Simulation summary

a (100)-oriented tetragonal Ga₂InAs₂Sb surface in I4̄m2, No. 119 (8.4 Å film) was studied in DFT-HSE06 (remark: doubtful: it includes the strain energy of another functional's geometry), where its surface energy equals 0.5 J/m². Within MS-B86bl, the (110) surface of Ta4WRu in P4/mmm (4.5 Å film) is found to have a work function of 4.3 eV. monoclinic HgB₂₄P₁₀As₁₀Sb₅ in C2, No. 5 was studied in DFT-PBEsol (remark: doubtful: the moment doesn't fit the electron count, so bands are partly filled on this k-mesh), where its largest spin moment on one atom equals 0.038 μB. a (112̄0)-oriented trigonal intermetallic Co₂Ag₃Cu surface in P3m1, No. 156 (8.1 Å film) was studied in DFT-HSE06 (remark: doubtful: it includes the strain energy of another functional's geometry), where its surface energy equals 0.8 J/m². Within DFT-HSE06, a P dopant on a C site (PC) (site 2 of 4) in monoclinic Zr₆NbMoC₈ (zirconium niobium molybdenum carbide) in C2/m, No. 12 (1 in 24) (remark: doubtful: the cells may differ in a second way, such as a distortion that only some of them made, so their differences needn't come from the stated change) is found to have a density of states within about 0.4 eV of the Fermi level of 0.149 states/eV per atom. Sn substituting for Sb in Bi2Sb2S3 in R-3m (1 in 8) was studied in r2SCAN+rVV10, where its calculated gap between filled and empty levels equals 0.000 eV. A (110) film of MgCu2In (about 11 Å thick, with Au for the outermost Cu) was studied in DFT-HSE06 (remark: doubtful), where its work function equals 4.2 eV. The (010) surface of orthorhombic Sr₂GdO₄ (strontium gadolinium oxide) in Pbam, No. 55 (5.0 Å film) was studied in PBEsol+SOC, where its density of states within about 0.2 eV of the Fermi level equals 0.522 states/eV per atom, its largest spin moment on one atom equals 6.537 μB and its largest orbital moment on one atom, in size equals 0.050 μB. A neutral As-on-In antisite defect (AsIn) in orthorhombic InGa₂As₃ (indium gallium arsenide) in Pmm2, No. 25 (24-atom cell, from the pure elements) was studied in MACE-MPA-0 (machine-learned potential), where its formation energy equals 1.3 eV. Within DFT (LDA), a Ni dopant on a Ti site (NiTi) in Ruddlesden–Popper Ti₂Sr₃O₇ (1 in 4) is found to have a calculated widest gap near the Fermi level of 0.419 eV and a calculated gap between filled and empty levels of 0.210 eV. Measurements on undoped Ti2Sr3O7 (layered perovskite, I4/mmm) find a band gap of 3.2 eV. Within HSE12s, a (112̄0)-oriented hexagonal SrHSBr surface in P6₃mc, No. 186 (9.3 Å film) is found to have an electron affinity of 2.1 eV. Within DFT-r2SCAN, a neutral In vacancy (next to 9 Ag and 3 In) in Ag5In4 in P-1 (36-atom cell) is found to have a density of states within about 0.4 eV of the Fermi level of 0.320 states/eV per atom. a (010)-oriented orthorhombic intermetallic La₆AgIn₅ surface in Cmmm, No. 65 (8.2 Å film) was studied in DFT-r2SCAN, where its surface energy equals 0.8 J/m². A neutral missing Cu atom (VCu) (5-fold site) in tetragonal Sr₂MgCu₃As₄ (strontium magnesium copper arsenide) in P4̄m2, No. 115 (40-atom cell, from the pure elements) was studied in DFT-r2SCAN, where its formation energy equals 0.4 eV. Within DFT-HSE06, Zn4AlIn3N4O4 in P1 is found to have a median energy of the optical transitions of 7.844 eV. tetragonal TlK₂PO₄ in I4̄2m, No. 121 was studied in SevenNet-l3i5 (machine-learned potential), where its highest zone-centre vibration of the computed cell equals 923.7 cm⁻¹. Within DFT-r2SCAN, a Pd dopant on an Ir site (PdIr) (4-fold site) in tetragonal Mg₂MnIr₅B₂ (magnesium manganese iridium boride) in P4/mbm, No. 127 (1 in 20) (remark: not the ground state) is found to have a substitution energy of 0.4 eV. Within EAM (force field), tetragonal intermetallic ZrPd₅Ag₂ in I4/mmm, No. 139 is found to have a bulk modulus of 132 GPa. Within HISS, a (100)-oriented orthorhombic indium tungstate surface (13.5 Å film) is found to have a calculated band gap of 6.5 eV. Within DFT-r2SCAN, a (001) thin film of intermetallic Nb₂Ru (about 10 Å thick, with Al for the outermost Nb) is found to have a work function of 3.1 eV. Within DFT-r2SCAN, a (101̄0)-oriented rhombohedral intermetallic Sc₄IrCu₂Zn surface in R3̄m, No. 166 (6.6 Å film) is found to have a surface energy of 1.6 J/m². cubic ordered AgTa₀.₇₅Nb₀.₂₅O₃ in Im3̄m, No. 229 was studied in DFT-HSE06, where its formation energy equals -2.0 eV per atom. A La dopant on a Sr site (LaSr) in tetragonal intermetallic SrCa₂Ga₂ in P4/mbm, No. 127 (1 in 6) was studied in DFT-HSE06, where its density of states within about 0.4 eV of the Fermi level equals 0.563 states/eV per atom. Within BLYP+U, tetragonal PrMn₂Ge₂ (praseodymium manganese germanide) in I4/mmm, No. 139 is found to have a density of states within about 0.2 eV of the Fermi level of 1.796 states/eV per atom, a spin polarisation near the Fermi level of 49.61 % and a largest spin moment on one atom of 2.206 μB. Experiment gives it an ordered moment of 3.23 μB (for Mn, 10 K, neutron diffraction). Within HSE12s, a Ge dopant on an Al site (GeAl) (site 1 of 3) in hexagonal intermetallic WAl₅ in P6₃22, No. 182 (1 in 40) is found to have a density of states within about 0.4 eV of the Fermi level of 0.168 states/eV per atom. Within DFT-r2SCAN, MnAl6 in Cmcm is found to have a lattice constant a of 7.479 Å, a lattice constant b of 6.405 Å and a lattice constant c of 8.734 Å. When it is measured, a = 7.552, b = 6.498, c = 8.87 Å (on the paper's own axes). RbCrCl3 in C2/c was studied in DFT-r2SCAN (remark: not the ground state), where its largest spin moment on one atom equals 3.578 μB. Within DFT-r2SCAN, a (112̄0)-oriented rhombohedral TlAsTe₂ surface in R3m, No. 160 (4.2 Å film) is found to have a calculated smallest direct gap of 1.321 eV. A Ti dopant on an In site (TiIn) in zinc-blende indium phosphide in F4̄3m, No. 216 (1 in 16) was studied in DFT (LDA), where its net spin moment of the cell equals 0.926 μB and its largest spin moment on one atom equals 0.782 μB. Within DFT (LDA), a neutral Bi-on-Te antisite defect (BiTe) (site 2 of 5) in monoclinic Bi₃SbSTe₅ in Cm, No. 8 (30-atom cell) (remark: doubtful) is found to have a net spin moment of the cell of 0.000 μB and a largest spin moment on one atom of 0.000 μB. Within DFT-PBEsol, a neutral missing Al atom (VAl) (site 4 of 5) in tetragonal ordered SrGa₀.₅Al₃.₅ in P4̄m2, No. 115 (40-atom cell, from the pure elements) (remark: doubtful) is found to have a formation energy of 0.9 eV. Within r2SCAN+D3(BJ)-ATM, SrRhZn in Pnma is found to have a volume of 21 Å³ per atom.